Sb6S2Te7 in C2/m, (110) surface plane, film thickness 8.2 Å
functional: HSE06
surface energy γ: 0.13 J m-2

MgAuAg3 in Cmcm, (110) surface, 7.9 Å film
functional: HSE06
density of states within about 0.2 eV of the Fermi energy: 0.257 states/eV per atom

GaAl7N7As in Pm, indium substituting for aluminum (In_Al) (site 1 of 7), site fraction 1/14
functional: HSE06
calculated widest band gap in the vicinity of the Fermi level: 0.434 eV
calculated E_LUMO − E_HOMO: 0.434 eV

Ga5P3Se3 in Pm, sulfur substituting for selenium (S_Se) (2-fold site), site fraction 1/9
functional: DD-PBE0+SOC
calculated widest band gap in the vicinity of the Fermi level: 1.613 eV
calculated E_LUMO − E_HOMO: 1.613 eV

ordered Rb0.8K0.2F in I4/m, (001) surface plane, film thickness 11.1 Å
functional: r2SCAN
calculated energy band gap: 5.80 eV

HgS in Pmmn
functional: PET-OMat-S (machine-learned potential)
ΔEf: -0.07 eV atom⁻¹
experimental value: HgS (P3121): formation enthalpy = -58.2 kJ/mol, or -0.302 eV/atom (298 K, red form)

Pb2O3 in P21/c, (001) surface, 3.6 Å film
functional: r2SCAN
E_vac − E_CBM: 4.42 eV

ScBiO4 in P2/c, (001) surface, 5.3 Å film
functional: MACE-MPA-0+D3(BJ) (machine-learned potential)
surface energy γ: 1.20 J m-2

NdAgSn intermetallic in P6_3mc
functional: HSE06
calculated energy band gap: 0.00 eV

PtFeO2 in R-3m, (11-20) surface, 4.2 Å film
functional: WC
work function: 4.47 eV

Ga6PAs3Sb2 in C2
functional: HSE06
calculated widest band gap in the vicinity of the Fermi level: 0.916 eV
calculated E_LUMO − E_HOMO: 0.916 eV

Mg2Pt3Pd8 intermetallic in P-1, (010) surface plane, film thickness 17.7 Å
functional: PET-MAD-S 1.6 (machine-learned potential)
surface energy γ: 1.74 J m-2

MnAu6CdAg intermetallic in Cm
functional: PET-OMat-S (machine-learned potential)
arithmetic mean of the Voigt and Reuss shear moduli: 25.58 GPa
Hill-averaged Young's modulus: 71.37 GPa
Γ-point frequency of the computational cell's topmost phonon branch: 148.3 1/cm
MnAu6Ag2–MnAu6Cd2 mixing energy (C2/m endmembers as reference): -8.158 meV/atom
νH: 0.395
isotropic aggregate VP: 3.126 km s⁻¹

cubic CsMnCl3, neutral cesium vacancy (V_Cs), 40 atoms per supercell
functional: PBEsol
calculated widest band gap in the vicinity of the Fermi level: 2.337 eV
calculated E_LUMO − E_HOMO: 0.000 eV

LaAlGe2 (lanthanum aluminum germanide) in Cmcm
functional: PBEsol
wavenumber of the lowest-lying optical phonon at the Brillouin zone centre (negative if imaginary): 31.49 1/cm

PtSbSe in P3m1, (11-20) surface plane, film thickness 11.7 Å
functional: r2SCAN
work function: 5.05 eV

Te2As2S in R-3m
functional: LDA
harmonic mean of the directional hole effective masses: 0.292 m_0
arithmetic mean of the Voigt and Reuss shear moduli: 26.65 GPa
Hill-averaged Young's modulus: 65.98 GPa
C11: 118.0 GPa
C12: 26.30 GPa

SnO2 (tin oxide) in P-3m1, freestanding sheet, 3 monolayers
functional: PBEsol+D3
remark: doubtful
harmonic mean of the directional hole effective masses: 5.053 m_0

ordered BaSe0.5Te0.5 in Pmmn, sulfur substituting for selenium (S_Se), site fraction 1/8
functional: HSE06
calculated widest band gap in the vicinity of the Fermi level: 2.393 eV
calculated E_LUMO − E_HOMO: 2.393 eV

NpO2 (neptunium oxide) in Fm-3m, (110) surface plane, film thickness 9.4 Å
functional: MACE-MPA-0 (machine-learned potential)
surface energy γ: 1.28 J m-2

chalcopyrite CuGaS2
functional: DD-RSH-CAM
calculated widest band gap in the vicinity of the Fermi level: 2.602 eV
calculated E_LUMO − E_HOMO: 2.602 eV
experimental value: band gap = 2.4 eV (chalcopyrite, direct)

312 MAX phase Hf3C2Sn, bismuth substituting for tin (Bi_Sn), site fraction 1/6
functional: r2SCAN
a: 3.333 angstrom
c: 19.68 angstrom
average distance from the dopant site to its 12 nearest neighbors: 3.213 angstrom
volumetric strain based on volume per atom: 0.422 %

CaAuZn2 intermetallic, (010) surface slab, approximately 10 Å thick, indexed in the ordered unit cell, with Sr on the outermost Ca sites
functional: PBEsol
mean nearest-neighbour distance: 2.671 angstrom
thickness between the outermost atoms: 8.695 angstrom
nearest-neighbour distance from a substitution site to the rest of the slab: 3.135 angstrom

CrPS4 in C2/m
functional: LDA
calculated energy band gap: 0.49 eV
experimental value: optical gap = 1.4 eV (optical absorption edge)

D024 TiPd3 in P6_3/mmc
functional: r2SCAN
density of states within about 0.4 eV of the Fermi energy: 0.439 states/eV per atom

ordered Hg0.25Zn0.75S0.75Se0.25 in R3m
functional: HSE06
volume: 22.2 Å3/atom

HfZr2SnSe8 (hafnium zirconium tin selenide) in P-3m1, gallium substituting for tin (Ga_Sn), site fraction 1/4
functional: r2SCAN+D3(BJ)
a: 3.774 angstrom
c: 24.64 angstrom
average distance from the dopant site to its 6 nearest neighbors: 2.625 angstrom
volumetric strain based on volume per atom: -1.294 %

KSnBr3 (potassium tin bromide) in Cmcm, neutral potassium self-interstitial (K_i), 30 atoms per supercell
functional: HSE06
calculated widest band gap in the vicinity of the Fermi level: 2.771 eV
calculated E_LUMO − E_HOMO: 0.000 eV

ordered Si0.5Sn0.5 in Pmna
functional: HSE06
remark: doubtful: it includes the strain energy of another functional's geometry
ΔEf: 0.14 eV atom⁻¹

MnTe2 (manganese telluride) in P-3m1, freestanding sheet, 1 layer thick
functional: LDA
ΔEf: -0.05 eV atom⁻¹

Rb2ZnAsH in P2_1/m, (010) surface plane, film thickness 8.4 Å
functional: HSE12s
calculated minimum vertical band gap: 1.466 eV

Pd5Zn6 intermetallic in C2/m, nickel substituting for palladium (Ni_Pd) (site 3 of 3), site fraction 1/15
functional: HSE06
density of states within about 0.4 eV of the Fermi energy: 0.241 states/eV per atom